First-principles data

## RhGeO4 in Cmmm, +2% uniaxial strain along [010], other dimensions held
HSE06 results
N(E) within ~0.2 eV of E$_{F}$: 0.332 states/eV per atom
E(ε) − E(0): 6.858 meV per atom
axial stress under uniaxial loading (tensile positive): 10.93 GPa

## BeZnSn$_{2}$As$_{4}$ in I$\bar{4}$
PBEsol results
m$_{e}$*: 0.04 m_e

## Ca$_{2}$SnTe$_{3}$ in Immm, +2% [010] uniaxial strain
HISS+SOC results
calculated E$_{g}$ (direct): 1.698 eV

## TaRu$_{2}$In in Fm$\bar{3}$m
HSE06 results
remark: doubtful: it includes the strain energy of another functional's geometry
formation energy: -0.6 eV per atom

## BeCdZn2Te4 in P-4m2
PBE0 results
calculated E$_{g}$ (direct): 2.966 eV

## NaSbSe2 in R-3m, -0.75% biaxial strain in the (11-20) plane
PET-OMat-S (machine-learned potential) results
volume: 26 Å³ per atom

## HfAgZn$_{2}$ in Fm$\bar{3}$m
r²SCAN results
volume: 16 Å³ per atom

## alpha-CaF$_{2}$, +1% [110] uniaxial strain
WC results
volume: 13 Å³ per atom
experiment: unstrained CaF2 (Fm-3m): volume = 13.50 Å³/atom (100 K, diffraction)